DFT (PBE) gives Al6CuRu2 in No. 12 (P = 2.5 GPa) a cell parameter a of 8.925 Å, a length of lattice vector b of 3.162 Å, a unit-cell edge length c of 9.519 Å, a crystallographic density D_x of 5.650 g/cm3, an avg. NN distance r_NN of 2.592 Å and a shortest center-to-vertex distance in the Ru coordination polyhedron of 2.590 Å. DFT (PBEsol) predicts that AlIn6P3Sb4 in No. 160 has a minimum optical phonon frequency ω_min at the Γ point (imaginary modes negative) of 22.05 1/cm. HSE06@PBE predicts that HfSi5N8 in I-4 has a calculated smallest direct gap of 4.851 eV. DFT (PBEsol) gives Sc3BSn in No. 221 (+2% strain applied along the [111] axis) (remark: without LO-TO splitting) a maximum zone-center phonon frequency (no LO-TO splitting) of 483 1/cm. In experiments on unstrained ZnSr2N2 (I4/mmm), the volume is 19.24 Å³/atom (diffraction). PET-MAD-S 1.6 (machine-learned potential) gives ZnSr2N2 in No. 139 ((001) plane strained biaxially by +2%) an average volume per atom of 19.5 A^3/atom. HSE06@PBE gives Li2NaF3 in No. 10 ((010) plane strained biaxially by -1%) a calculated E_g of 9.93 eV. r2SCAN meta-GGA predicts that AlB2-type niobium diboride has an average volume per atom of 9.3 A^3/atom. WC gives InGaS2 in P4/mmm a density of states N(E) averaged over approximately E_F ± 0.2 eV of 0.376 states/eV per atom. DFT (PBE) predicts that BiPbPdCo in No. 38 has an average volume per atom of 20.6 A^3/atom. SCAN gives Al2Mg in No. 227 ((001) plane strained biaxially by +0.75%) a density of states N(E) averaged over approximately E_F ± 0.2 eV of 0.332 states/eV per atom, a strain energy per atom of 0.578 meV per atom and a mean biaxial stress (tension positive) of 0.739 GPa. Measurements on HfO2 (phase not stated) find a smallest direct gap of 5.9 eV. HSE06@PBE gives tetragonal hafnium dioxide a calculated smallest direct gap of 6.630 eV. DFT (PBE) predicts that SnGe5Se2Te4 in No. 8 (-2% strain applied along the [001] axis) has a m_e* of 0.22 m_0. Experiment gives Mg0.25Zn0.75O (alloy, P63mc) a band gap of 3.83 eV (film, optical absorption). HSE06@PBE gives ordered Mg0.25Zn0.75O in No. 38 (+0.75% strain applied along the [001] axis) a calculated smallest direct gap of 2.980 eV. DFT (PBEsol) gives VW2N3 in P-6m2 an average volume per atom of 9.6 A^3/atom. r2SCAN+rVV10 predicts that YSb3Te6 in R3m (remark: doubtful: it includes the strain energy of another functional's geometry) has an E_form of -0.50 eV/atom. DFT (PBEsol) gives In7PAs6 in R3 (+1.5% biaxial strain in the (11-20) plane) an average volume per atom of 28.3 A^3/atom.